Calculated properties

- In4AsN3 [P-43m]: PBE cell volume per atom 18.9 Å³/atom
- GeSi5 [P2/m], at a pressure of 3 GPa: GFN1-xTB (tight binding) cell volume per atom 21.6 Å³/atom
- YInB2N4 [Cm], at 10 GPa: PBEsol cell volume per atom 10.1 Å³/atom
- ordered Mg0.5Zn0.5O [P3m1], P3m1 configuration, 17% heteroatomic pairs: PBE cell volume per atom 12.3 Å³/atom
- YScTi2O7 [C2], ε_[100] = -1%, uniaxial: SevenNet-l3i5 (machine-learned potential) cell volume per atom 14.2 Å³/atom
- ordered Ga0.5Al0.5P0.75As0.25 [Amm2]: PBEsol cell volume per atom 20.9 Å³/atom
- Ti2Fe4SnC [P4/mmm]: revTPSS cell volume per atom 11.5 Å³/atom
- ZrNbSiGe [Pmm2]: PET-MAD-S 1.6 (machine-learned potential) cell volume per atom 17.5 Å³/atom
- CsCNS [Pnma]: PET-OMAD-S+D3(BJ) (machine-learned potential) cell volume per atom 24.0 Å³/atom [experiment: volume 26.31 Å³/atom (diffraction)]
- CaZrO3 [Pnma]: r2SCAN cell volume per atom 13.9 Å³/atom [experiment: volume 12.87 Å³/atom (diffraction)]
- Sr2AlNbO6 [P4/mmm]: r2SCAN cell volume per atom 12.0 Å³/atom
- W [Im-3m]: PBEsol cell volume per atom 15.5 Å³/atom [experiment: volume 15.85 Å³/atom (diffraction)]